Experimentally, EuTiO3 (Pm-3m) has a Young's modulus of 280 GPa (from the resonant ultrasound elastic moduli of Li et al.), a C11 of 307.2 GPa (cubic perovskite, single crystal, 288 K, resonant ultrasound spectroscopy) and a C12 of 107.1 GPa (at 288 K, by resonant ultrasound spectroscopy, on a single crystal). PBE0 gives cubic europium(II) titanate a shear modulus (isotropic average) of 122 GPa, an isotropic Young's modulus of 303 GPa, a ν (polycrystalline) of 0.243, an elastic constant C11 of 361 GPa, an elastic constant C12 of 115 GPa and an elastic constant C13 of 115 GPa.

Experiment gives LaAlO3 (R-3c) a C11 of 337 GPa (Brillouin scattering and ultrasound), a C12 of 151 GPa (Brillouin scattering and ultrasound) and a C13 of 93 GPa (Brillouin scattering and ultrasound). vdW-DF2 gives rhombohedral lanthanum aluminium oxide (R-3c, no. 167) a shear modulus (isotropic average) of 100 GPa, an isotropic Young's modulus of 251 GPa, a ν (polycrystalline) of 0.253, an elastic constant C11 of 311 GPa, an elastic constant C12 of 111 GPa and an elastic constant C13 of 79.5 GPa.

PBE0 predicts that RhAs3 (Im-3) has a shear modulus (isotropic average) of 90.3 GPa, an isotropic Young's modulus of 222 GPa, a ν (polycrystalline) of 0.229, an elastic constant C11 of 266 GPa, an elastic constant C12 of 71.6 GPa and an elastic constant C13 of 71.6 GPa.

In the lab, AgBr (Fm-3m) shows a shear modulus of 8.7 GPa (isotropic-solid value), a Young's modulus of 25.3 GPa, a Poisson's ratio of 0.399 (rock salt, single crystal, 300 K, Hill average of measured single-crystal constants, ultrasonic pulse), a C11 of 56.3 GPa (bromyrite, single crystal, 299 K) and a C12 of 33 GPa (single crystal, 293 K, ultrasonic). vdW-DF-cx gives rock-salt silver monobromide a shear modulus (isotropic average) of 10.0 GPa, an isotropic Young's modulus of 28.2 GPa, a ν (polycrystalline) of 0.405, an elastic constant C11 of 77.7 GPa, an elastic constant C12 of 35.7 GPa and an elastic constant C13 of 35.7 GPa.

r²SCANh predicts that hP12-tungsten diboride (P63/mmc, no. 194) has a shear modulus (isotropic average) of 251 GPa, an isotropic Young's modulus of 607 GPa, a ν (polycrystalline) of 0.208, an elastic constant C11 of 643 GPa, an elastic constant C12 of 146 GPa and an elastic constant C13 of 198 GPa.

vdW-DF2 predicts that bismuth zinc oxyborate (Pba2, no. 32) has a shear modulus (isotropic average) of 43.8 GPa, an isotropic Young's modulus of 113 GPa, a ν (polycrystalline) of 0.288, an elastic constant C11 of 152 GPa, an elastic constant C12 of 56.0 GPa and an elastic constant C13 of 58.7 GPa.

In the lab, CsF (Fm-3m) shows a shear modulus of 9.61 GPa (NaCl structure, polycrystal, 298 K, Voigt-Reuss-Hill average of single-crystal constants, from single-crystal elastic constants), a Young's modulus of 25.41 GPa (NaCl structure, polycrystal, 298 K, Voigt-Reuss-Hill average of single-crystal constants, from single-crystal elastic constants), a Poisson's ratio of 0.318 (Voigt-Reuss-Hill average of Haussühl's measured elastic constants), a C11 of 44.06 GPa (NaCl structure) and a C12 of 13.8 GPa (NaCl structure, single crystal, 298 K, adiabatic, ultrasonic). r2SCAN gives rock-salt CsF (Fm-3m) a shear modulus (isotropic average) of 10.7 GPa, an isotropic Young's modulus of 28.2 GPa, a ν (polycrystalline) of 0.319, an elastic constant C11 of 51.1 GPa, an elastic constant C12 of 13.4 GPa and an elastic constant C13 of 13.4 GPa.

Experimentally, Ga2O3 (C2/m) has a shear modulus of 79.9 GPa (single crystal, resonant ultrasound spectroscopy), a Young's modulus of 228 GPa (β, single crystal) and a Poisson's ratio of 0.295 (β, Voigt average from measured single-crystal stiffnesses). revTPSS predicts that β-Ga2O3 (C2/m) has a shear modulus (isotropic average) of 68.8 GPa, an isotropic Young's modulus of 181 GPa, a ν (polycrystalline) of 0.317, an elastic constant C11 of 208 GPa, an elastic constant C12 of 111 GPa and an elastic constant C13 of 134 GPa.

As measured, TlCl (Pm-3m) has a shear modulus of 9 GPa, a Young's modulus of 25 GPa, a Poisson's ratio of 0.33 (CsCl type, 300 K, Hill average from single-crystal constants, ultrasonic pulse), a C11 of 40.1 GPa (single crystal) and a C12 of 15.3 GPa (single crystal). rVV10 predicts that B2 thallium monochloride has a shear modulus (isotropic average) of 11.5 GPa, an isotropic Young's modulus of 30.6 GPa, a ν (polycrystalline) of 0.334, an elastic constant C11 of 48.6 GPa, an elastic constant C12 of 21.8 GPa and an elastic constant C13 of 21.8 GPa.

Experiment gives CeSn3 (Pm-3m) a Young's modulus of 69 GPa (nanoindentation) and a C11 of 81 GPa. PBE+D3 gives CeSn3 (Pm-3m, no. 221) a shear modulus (isotropic average) of 37.8 GPa, an isotropic Young's modulus of 95.4 GPa, a ν (polycrystalline) of 0.262, an elastic constant C11 of 103 GPa, an elastic constant C12 of 48.4 GPa and an elastic constant C13 of 48.4 GPa.

HSEsol predicts that barium manganese tetrafluoride (Cmc21, no. 36) has a shear modulus (isotropic average) of 24.8 GPa, an isotropic Young's modulus of 65.4 GPa, a ν (polycrystalline) of 0.320, an elastic constant C11 of 148 GPa, an elastic constant C12 of 40.5 GPa and an elastic constant C13 of 62.3 GPa.

Measurements on YbP (Fm-3m) find a C11 of 270.3 GPa (NaCl structure, single crystal, Brillouin scattering) and a C12 of 150.4 GPa (NaCl structure, single crystal, Brillouin scattering). optB88-vdW predicts that YbP (Fm-3m) has a shear modulus (isotropic average) of 40.6 GPa, an isotropic Young's modulus of 102 GPa, a ν (polycrystalline) of 0.256, an elastic constant C11 of 174 GPa, an elastic constant C12 of 17.5 GPa and an elastic constant C13 of 17.5 GPa.

r²SCAN+D4 gives Mn3Sn (P63/mmc, no. 194) a shear modulus (isotropic average) of 42.7 GPa, an isotropic Young's modulus of 107 GPa and a ν (polycrystalline) of 0.255.

HSE06 predicts that Y-124 (Cmmm, no. 65) has a shear modulus (isotropic average) of 33.8 GPa, an isotropic Young's modulus of 92.0 GPa, a ν (polycrystalline) of 0.363, an elastic constant C11 of 276 GPa, an elastic constant C12 of 67.8 GPa and an elastic constant C13 of 104 GPa.

In the lab, Ca3Cr2O12Si3 (Ia-3d) shows a shear modulus of 92 GPa (uvarovite garnet), a C11 of 304 GPa (uvarovite, garnet, single crystal, 298 K) and a C12 of 91 GPa (uvarovite, garnet, single crystal, 298 K). AM05 predicts that uvarovite (Ca3Cr2O12Si3) has a shear modulus (isotropic average) of 87.5 GPa, an isotropic Young's modulus of 220 GPa, a ν (polycrystalline) of 0.256, an elastic constant C11 of 286 GPa, an elastic constant C12 of 82.0 GPa and an elastic constant C13 of 82.0 GPa.

When Ho (P63/mmc) is measured, the shear modulus is 26.7 GPa (hcp), the Young's modulus is 67.1 GPa (hcp), the Poisson's ratio is 0.237 (hcp), the C11 is 76.5 GPa (single crystal), the C12 is 25.6 GPa (295 K, measured values compiled by Hearmon) and the C13 is 21.5 GPa (hcp, 300 K). revPBE+D3 gives hcp Ho (P63/mmc) a shear modulus (isotropic average) of 29.1 GPa, an isotropic Young's modulus of 71.2 GPa, a ν (polycrystalline) of 0.222, an elastic constant C11 of 78.3 GPa, an elastic constant C12 of 21.0 GPa and an elastic constant C13 of 23.8 GPa.

When YAl2 (Fd-3m) is measured, the C11 is 171 GPa. r²SCANh predicts that C15 yttrium dialuminide has a shear modulus (isotropic average) of 71.0 GPa, an isotropic Young's modulus of 167 GPa, a ν (polycrystalline) of 0.179, an elastic constant C11 of 194 GPa, an elastic constant C12 of 33.3 GPa and an elastic constant C13 of 33.3 GPa.

As measured, ZnS (F-43m) has a shear modulus of 30.9 GPa (isotropic average of measured elastic constants), a Young's modulus of 74.5 GPa (zinc blende), a Poisson's ratio of 0.318 (zincblende, polycrystal, CVD multispectral grade), a C11 of 104 GPa (cubic, single crystal) and a C12 of 65.1 GPa (cubic, single crystal, 193 K). RPBE predicts that sphalerite (zinc monosulfide) has a shear modulus (isotropic average) of 32.0 GPa, an isotropic Young's modulus of 81.9 GPa, a ν (polycrystalline) of 0.280, an elastic constant C11 of 88.8 GPa, an elastic constant C12 of 48.7 GPa and an elastic constant C13 of 48.7 GPa.

As measured, KNiF3 (Pm-3m) has a shear modulus of 45.6 GPa (perovskite, 298 K, Hill average of measured single-crystal constants, ultrasonic pulse) and a Poisson's ratio of 0.273 (perovskite, 298 K, Hill average of measured single-crystal constants, ultrasonic pulse). PBE+D3 gives perovskite potassium trifluoronickelate (Pm-3m, no. 221) a shear modulus (isotropic average) of 40.7 GPa, an isotropic Young's modulus of 104 GPa, a ν (polycrystalline) of 0.281, an elastic constant C11 of 150 GPa, an elastic constant C12 of 44.3 GPa and an elastic constant C13 of 44.3 GPa.

As measured, EuTe (Fm-3m) has a C11 of 93.6 GPa (single crystal, 77.6 K, ultrasonic velocities) and a C12 of 6.7 GPa (single crystal, 77.6 K, ultrasonic velocities). r²SCAN0 gives rock-salt EuTe (Fm-3m) a shear modulus (isotropic average) of 24.3 GPa, an isotropic Young's modulus of 59.7 GPa, a ν (polycrystalline) of 0.228, an elastic constant C11 of 90.1 GPa, an elastic constant C12 of 9.7 GPa and an elastic constant C13 of 9.7 GPa.

As measured, In2O3 (phase not stated) has a Young's modulus of 160.03 GPa (film, 298 K, crystallised by plasma bombardment at -800 V bias, on glass, 30 nm indentation depth, nanoindentation). HSE06 predicts that bixbyite diindium trioxide (Ia-3, no. 206) has a shear modulus (isotropic average) of 66.8 GPa, an isotropic Young's modulus of 177 GPa, a ν (polycrystalline) of 0.328, an elastic constant C11 of 260 GPa, an elastic constant C12 of 127 GPa and an elastic constant C13 of 127 GPa.

Experimentally, Eu3Fe5O12 (Ia-3d) has a shear modulus of 74.5 GPa (garnet, 298 K, Hill average of single-crystal stiffnesses), a Young's modulus of 192.6 GPa (garnet, 298 K, Hill average of single-crystal stiffnesses), a Poisson's ratio of 0.293 (garnet, 298 K, Hill average of single-crystal stiffnesses), a C11 of 251 GPa (ultrasonic velocities) and a C12 of 107 GPa (ultrasonic velocities). r²SCANh gives europium iron garnet (EuIG) a shear modulus (isotropic average) of 76.9 GPa, an isotropic Young's modulus of 199 GPa, a ν (polycrystalline) of 0.295, an elastic constant C11 of 271 GPa, an elastic constant C12 of 108 GPa and an elastic constant C13 of 108 GPa.

LDA gives monoclinic CaO5Si2 a shear modulus (isotropic average) of 63.6 GPa, an isotropic Young's modulus of 171 GPa, a ν (polycrystalline) of 0.343, an elastic constant C11 of 278 GPa, an elastic constant C12 of 94.8 GPa and an elastic constant C13 of 98.3 GPa.

As measured, PbS (Fm-3m) has a shear modulus of 31.9 GPa (galena, 298 K, Voigt-Reuss-Hill average), a Young's modulus of 68.95 GPa (polycrystal, resonant ultrasound spectroscopy), a Poisson's ratio of 0.28 (rock salt, ultrasonic sound velocity), a C11 of 127 GPa (rock salt, 300 K) and a C12 of 28.9 GPa (galena, 298 K). vdW-DF3-opt2 predicts that galena (lead monosulfide) has a shear modulus (isotropic average) of 32.0 GPa, an isotropic Young's modulus of 80.9 GPa, a ν (polycrystalline) of 0.266, an elastic constant C11 of 143 GPa, an elastic constant C12 of 14.9 GPa and an elastic constant C13 of 14.9 GPa.